{"formula": "Al5 Ga1 P2 Sb4", "sg": "Cm, no. 8", "case": "uniaxial ε_[010] = +4.5%, ε_⊥ = 0", "xc": "PBEsol", "mean electron mass [electron masses]": 0.23}
{"formula": "wurtzite LiCl", "experiment": "LiCl (Fm-3m): highest zone-centre phonon = 201 cm⁻¹ (film, far-infrared transmission)", "xc": "PBEsol", "remark": "without LO-TO splitting", "top optical phonon [cm⁻¹]": 374}
{"formula": "Pt1 Se2", "case": "ultrathin sheet, +1% in-plane uniaxial strain perpendicular to the shortest lattice vector", "xc": "r²SCAN", "mean distance to the nearest neighbour [Å]": 2.513, "height between the outermost atoms [Å]": 2.623, "shortest distance from Se to its first shell of neighbours [Å]": 2.513, "longest distance from Se to its first shell of neighbours [Å]": 2.519, "transverse strain in the plane [%]": -0.280}
{"formula": "Al1 Ga1 In4 N6", "sg": "Cm, no. 8", "case": "uniaxial ε_[100] = -3.6%, ε_⊥ = 0", "xc": "PET-MAD-S 1.6 (machine-learned potential)", "energy relative to the unstrained cell [meV/atom]": 15.56, "uniaxial stress, positive in tension [GPa]": -10.08}